Computed values

crystal & space group & case & experiment & functional & remark & result \\
\hline
CaCo$_{8}$Sn$_{4}$Sr & I422 & - & - & GGA-PBEsol & - & magnetic moment 0.7 μB/atom \\
AmF$_{2}$O$_{2}$Rb & R$\bar{3}$m & +2.25% (11$\bar{2}$0) biaxial strain & - & GGA-PBEsol & - & highest spin magnetic moment among all atomic sites 3.406 μ_B; strain energy per atom 3.703 meV per atom; direction-averaged in-plane stress σ$_{ip}$ (positive for tension) 1.502 GPa \\
epsilon-tricobalt nitride & - & +1.6% (10$\bar{1}$0) biaxial strain, out-of-plane dimension fixed & - & GGA-PBEsol & - & mean distance to the closest neighbouring atom 1.859 Å; shortest N–neighbor distance in the first coordination shell 1.859 Å; maximum first-shell bond length around nitrogen 1.867 Å \\
YAu2Al2 & I4/mmm & - & - & PET-MAD-S 1.6 (machine-learned potential) & without LO-TO splitting & top zone-centre optical mode 313 cm^-1 \\
Cd$_{3}$S$_{5}$Zn$_{2}$ & I$\bar{4}$m2 & - & - & HSE & - & computed electronic band gap 2.5 eV \\
AsB$_{2}$P & R3m & +2.4% (10$\bar{1}$0) biaxial strain & - & r²SCAN-L & - & harmonic average of the effective mass of holes over crystal directions 0.260 mₑ; strain energy per atom 16.41 meV per atom; direction-averaged in-plane stress σ$_{ip}$ (positive for tension) 8.451 GPa \\
rhombohedral NiLa2MnO6 & R-3 & - & NiLa2MnO6 (double perovskite): ordered moment 3 μB (ceramic, for Mn, neutron diffraction) & r²SCAN & - & elastic modulus C$_{44}$ 84.31 GPa; highest spin magnetic moment among all atomic sites 2.770 μ_B; isotropic Poisson ratio (VRH) 0.317; longitudinal sound velocity v$_{l}$ (polycrystalline) 6.360 km s⁻¹; shear sound speed (polycrystalline) 3.290 km s⁻¹; θ$_{D}$^el 485.1 K \\
TiSiO4 & P21 & - & - & HSE & - & volume 18 Å³ per atom \\
LiCoN & Pmn21 & - & - & TPSS & - & density of electronic states g(E) within roughly 0.2 eV on either side of the Fermi level 0.496 states/eV per atom \\
Zr6FeGaSn & P-6 & - & - & mBEEF & - & density of electronic states g(E) within roughly 0.2 eV on either side of the Fermi level 1.080 states/eV per atom \\
Al$_{2}$B$_{2}$NiV$_{2}$ & Cmmm & -1% (001) biaxial strain & - & GGA-PBEsol & - & density of electronic states g(E) within roughly 0.2 eV on either side of the Fermi level 0.602 states/eV per atom; strain energy per atom 2.541 meV per atom; direction-averaged in-plane stress σ$_{ip}$ (positive for tension) -3.884 GPa \\
tantalum pentoxide & Pmmn & - & Ta2O5 (Amm2): band gap 4.0 eV (powder, diffuse reflectance) & HSE & - & computed smallest direct gap 4.118 eV \\